InGaPAs (Pmm2), -0.5% biaxial strain in the (100) plane | PBE+D3(BJ) | volume: 24.4 Å³ per atom
Hg2Mg2S3Se (P3m1) | DFT-PBEsol | lowest optical phonon at the zone centre (negative if imaginary): 23.27 cm⁻¹
WMoPtSi3 (Amm2) | MACE-MPA-0 (machine-learned potential) | volume: 14.3 Å³ per atom
TaV2NbSi4 (Pmmm), at 4 GPa | PET-OMat-S (machine-learned potential) | volume: 14.1 Å³ per atom
willemite-II silicon nitride, -1% uniaxial strain along [111] | DFT-PBEsol | volume: 9.5 Å³ per atom; vs experiment: unstrained Si3N4 (P63/m): volume = 10.39 Å³/atom (150 K, diffraction)
tin selenide (F-43m) | DFT (LDA) | formation energy: -0.03 eV per atom; vs experiment: SnSe (Pnma): formation enthalpy = -89.96 kJ/mol
SnTiS4 (P-3m1) | GW (G0W0@PBEsol) | theoretical smallest direct gap: 1.575 eV
Ba3Fe2O5Se (P4/mmm) | DFT-PBEsol | magnetic moment: 0.71 μB per atom